CaP4Zn5 (P-3m1)
functional: PET-OMat-S (machine-learned potential)
remark: without LO-TO splitting
highest phonon wavenumber at q = 0 (without LO–TO splitting): 283 cm-1

CoZr2 (I4/mcm)
functional: MS-B86bl
volume per atom: 18.3 Å³/atom
observed: volume = 18.62 Å³/atom (diffraction)

MgNbCuNi (F-43m), on the lattice of MgNbIrNi
functional: DFT (PBEsol)
net magnetization: 0.00 Bohr magnetons per atom

ordered In0.5Al0.5N (R-3m), pressurized to 7.5 GPa
functional: r2SCAN-L
calculated energy band gap: 2.45 eV
observed: In0.5Al0.5N (alloy, wurtzite, P63mc): optical gap = 2.56 eV (film, sputtered on sapphire, degenerate n-type 10^20-10^21 cm-3, Burstein-Moss shifted)

Cd3MgSe6Zn2 (P3m1), biaxially strained by +2.4% in the (11-20) plane, cell otherwise fixed
functional: DD-r2SCANH
calculated energy band gap: 2.07 eV

C3TaTiV (Imm2)
functional: hybrid DFT (HSE06)
density of states within about 0.2 eV of the Fermi energy: 0.282 states/eV per atom

strontium thioaluminate (I422), (110) biaxial strain, ε = +1.6%
functional: GW (G0W0@r2SCAN)
calculated energy band gap: 5.72 eV

AlIrMgZr (F-43m)
functional: PET-MAD-S 1.6 (machine-learned potential)
Hill shear modulus: 59.35 GPa
Hill-averaged Young's modulus: 155.0 GPa
single-crystal elastic constant C11: 177.9 GPa
single-crystal elastic constant C12: 110.1 GPa
single-crystal elastic constant C44: 86.31 GPa
Hill-averaged Poisson ratio: 0.305

ordered AuIn0.5Ga0.5Te2 (I-42m)
functional: vdW-DF2
volume per atom: 36.4 Å³/atom

alpha-NaAlO2 (R-3m)
functional: DFT (PBEsol)
volume per atom: 9.5 Å³/atom

AlGaS3 (Cmc2_1)
functional: SCAN+rVV10
ΔH_f: -1.07 eV per atom

Al3Ir2NiTi3 (P-62m)
functional: DFT (PBEsol)
volume per atom: 14.5 Å³/atom

NaIn2GaCl4 (P2/m)
functional: OFR2
ΔH_f: -1.04 eV per atom

Ir3RuSr8 (Pm-3m), +2% strain along the [111] axis, no transverse cell relaxation
functional: hybrid DFT (HSE06)
calculated energy band gap: 0.00 eV

Tl3ClBr2 (Immm)
functional: DFT (PBEsol)
remark: without LO-TO splitting
highest phonon wavenumber at q = 0 (without LO–TO splitting): 117 cm-1

Cd2S3Se3Zn4 (P3m1), (10-10) biaxial strain, ε = -0.5%
functional: DFT (r2SCAN)
softest optical mode frequency at q = 0 (negative if unstable): 27.08 cm-1